DFT results

Within r2SCAN meta-GGA, RbPtNp2S4 (Cmcm) is found to have a n(Rb 4p) per atom summed over filled states of 6.0, an occupied Rb 4p band center relative to the Fermi level of -11.35 eV, a n(Pt 5d) per atom summed over filled states of 8.9, an occupied Pt 5d band center relative to the Fermi level of -2.99 eV, a n(Np 6d) per atom summed over filled states of 2.1 and a n(Np 5f) per atom summed over filled states of 4.1.
In the lab, SrNbO3 (Pnma) shows a volume of 13.07 Å³/atom (diffraction). Within r2SCAN meta-GGA, SrNbO3 (Cmcm, no. 63) is found to have a volume of 13.6 Å³ per atom.
RhPd3Si4 (Pm, no. 6) was studied in r2SCAN meta-GGA, where its R at λ = 450 nm equals 48 %, its R at λ = 550 nm equals 45 %, its R at λ = 633 nm equals 46 % and its R at λ = 650 nm equals 46 %.
SrNi5Ge2 (Immm) was studied in r2SCAN meta-GGA, where its magnitude of the Ge quadrupole coupling constant equals 24.1 MHz and its highest Ge NQR frequency equals 3.97 MHz.
MnSeO4·5H2O (P-1, no. 2) was studied in r2SCAN+U+rVV10 shifted to the HSE06 gap, where its refractive index n (λ → ∞) equals 1.58, its ε∞ equals 2.48, its refractive index at 589 nm equals 1.59, its long-wavelength refractive-index anisotropy equals 0.017, its optical birefringence at 589 nm equals 0.019 and its Abbe number (νd) equals 55.
CaRh4As3 (P4/mmm) was studied in r2SCAN meta-GGA, where its R at λ = 450 nm equals 49 %, its R at λ = 550 nm equals 56 %, its R at λ = 633 nm equals 56 % and its R at λ = 650 nm equals 55 %.
Within r2SCAN meta-GGA, PdPt2Cu6 (R-3m, no. 166) is found to have a R at λ = 450 nm of 62 %, a R at λ = 550 nm of 60 %, a R at λ = 633 nm of 61 % and a R at λ = 650 nm of 62 %.
Within r2SCAN meta-GGA, Cs4IrO6 (R-3c, no. 167) is found to have an Ir local moment of 0.36 Bohr magnetons.
calcite-type VBO3 (R-3c, no. 167) was studied in HSE06 hybrid DFT, where its calculated minimum direct energy gap equals 2.92 eV.
Within r2SCAN meta-GGA, NbV3C2 (Imma, no. 74) is found to have a formation energy of -0.48 eV atom⁻¹.
Within r2SCAN meta-GGA, CaY2Ag (P4mm, no. 99) is found to have a color coordinate L* of 78, a CIELAB a* of -2, a colour coordinate b* of 2 and a C* (CIELAB color) of 3.
CeIrH4 (C2/c, no. 15) was studied in r2SCAN meta-GGA, where its volume equals 10.8 Å³ per atom.
Within r2SCAN meta-GGA, Sr3In9Sn2 (Immm) is found to have a color coordinate L* of 84, a CIELAB a* of 0.00, a colour coordinate b* of -3 and a C* (CIELAB color) of 3.
Li4Ag3SrF12 (Im-3, no. 204) was studied in HSE06 hybrid DFT, where its calculated bandgap energy equals 3.15 eV.
LaRh3B (Pm-3m) was studied in r2SCAN meta-GGA, where its R at λ = 450 nm equals 52 %, its R at λ = 550 nm equals 53 %, its R at λ = 633 nm equals 55 % and its R at λ = 650 nm equals 55 %.
CsNaLiBr3 (Cmcm) was studied in r2SCAN with spin–orbit coupling, where its spin splitting ΔEVB equals 0.00 meV, its spin-splitting parameter α of the valence band equals 0.00 eV Å, its spin splitting ΔCB equals 0.00 meV and its linear spin-splitting coefficient of the conduction band equals 0.00 eV Å.